According to DFT (PBEsol), rocksalt sodium fluoride (001) [Fm-3m, no. 225] (11.6 Å thick film) has an ionisation energy of 6.82 eV.
According to revTPSS, cubic indium nitride (110) (10.6 Å thick film) has an ionisation energy of 5.19 eV.
In the lab, TiO2 (P42/mnm) shows an ionisation energy of 7.36 eV (single crystal, (001) face, photoelectron spectroscopy). According to PBEsol+U, the (001) surface of TiO2 [Pnma] (9.0 Å film) has an ionisation energy of 6.18 eV.
At the DFT (PBEsol) level, KH2OBrCl2 [Pc, no. 7] shows a crystal density of 1.990 g cm⁻³, a mean NN distance of 1.766 Å, a cell parameter a of 4.262 Å, a b of 8.622 Å, a c lattice constant of 9.468 Å and an interaxial angle β in the conventional cell of 94.36 °.